First-principles data

With r2SCAN+U+rVV10, we obtain for GeTaMoO6 in P4_2nm, No. 102 an average volume per atom of 11.0 Å3/atom.

Calculations on SbAsSeS2 in P2_1/c, No. 14 with r2SCAN+D4 yield an average volume per atom of 25.9 Å3/atom.

Calculations on Cu2Zn3SiS6 in P31m, No. 157 with HSE06 yield an average volume per atom of 19.0 Å3/atom.

With r2SCAN, we obtain for Gd3Cu5 in Cmcm an average volume per atom of 19.4 Å3/atom.

With HSE06, we obtain for Zn13Sb2O16F4 in I-4, No. 82 an average volume per atom of 11.4 Å3/atom.

Calculations on Ca3YSc8O16 in Pm, No. 6 with r2SCAN yield an average volume per atom of 11.7 Å3/atom.

With r2SCAN+rVV10, we obtain for indium(I) selenide in P6_3/mmc, No. 194 an average volume per atom of 27.4 Å3/atom.

Calculations on gadolinium vanadate in Ia-3d, No. 230 with r2SCAN yield an average volume per atom of 13.5 Å3/atom. In the lab, GdVO4 (I41/amd) shows a volume of 13.86 Å³/atom (293 K, diffraction).

With r2SCAN, we obtain for NiIrSb in P6_3/mmc, No. 194 an average volume per atom of 14.9 Å3/atom.

Calculations on Se4S in C2, No. 5 with r2SCAN yield an average volume per atom of 28.9 Å3/atom.

With r2SCAN+rVV10, we obtain for CHP in R3m an average volume per atom of 11.2 Å3/atom.

Calculations on lutetium oxyhydride in F-43m, No. 216 with r2SCAN yield an average volume per atom of 11.3 Å3/atom.

Calculations on LiMn2As in P-4m2, No. 115 with r2SCAN yield an average volume per atom of 14.9 Å3/atom.

With r2SCAN, we obtain for La4Cu2Te3 in C2/m, No. 12 an average volume per atom of 29.7 Å3/atom.

With r2SCAN, we obtain for K2BaGe4B14N14 in P1, No. 1 an average volume per atom of 15.5 Å3/atom.

Calculations on K8Zr18N27 in P-3m1, No. 164 with r2SCAN yield an average volume per atom of 14.6 Å3/atom.

With r2SCAN+rVV10, we obtain for Ba5Sr2Cu2Bi in Cmc2_1, No. 36 an average volume per atom of 43.1 Å3/atom.

With r2SCAN, we obtain for GdLu7Mo11O44(SO4) in P1, No. 1 an average volume per atom of 19.6 Å3/atom.

Calculations on La5B4N9 in Pbcm, No. 57 with r2SCAN yield an average volume per atom of 13.2 Å3/atom.

Calculations on LiMg6GaTe8 in F-43m, No. 216 with r2SCAN+rVV10 yield an average volume per atom of 32.4 Å3/atom.

Calculations on HfSn3O8 in Pmn21 with r2SCAN yield an average volume per atom of 12.2 Å3/atom.

With r2SCAN, we obtain for Ba11As4Se5 in Cc, No. 9 an average volume per atom of 36.4 Å3/atom.

Calculations on AgZnF3 in Pnma, No. 62 with HSE06 yield an average volume per atom of 12.8 Å3/atom. Measurements on AgZnF3 (Pm-3m) find a volume of 11.77 Å³/atom (diffraction).

With r2SCAN, we obtain for IrIn3 in Cmcm, No. 63 an average volume per atom of 20.9 Å3/atom.

Calculations on TlTe2 in I4/mcm, No. 140 with r2SCAN yield an average volume per atom of 35.2 Å3/atom.

With r2SCANh, we obtain for Zn15PtSn8O32 in C2/m, No. 12 an average volume per atom of 11.6 Å3/atom.

Calculations on Ba3Si2Se2 in P2_1/m, No. 11 with r2SCAN yield an average volume per atom of 34.8 Å3/atom.

With r2SCAN, we obtain for TlNbTeO6 in Ima2, No. 46 an average volume per atom of 15.3 Å3/atom.

With r2SCAN+rVV10, we obtain for LiAgF4 in Cmc2_1, No. 36 an average volume per atom of 11.8 Å3/atom.

With HSE06, we obtain for K15Ga7Al8O28(NH2)F3 in P1, No. 1 an average volume per atom of 15.0 Å3/atom.

Calculations on FeIn31O48 in R-3, No. 148 with r2SCAN yield an average volume per atom of 13.0 Å3/atom.

With r2SCAN, we obtain for Zn2O(SeO3) in P2_13, No. 198 an average volume per atom of 13.1 Å3/atom.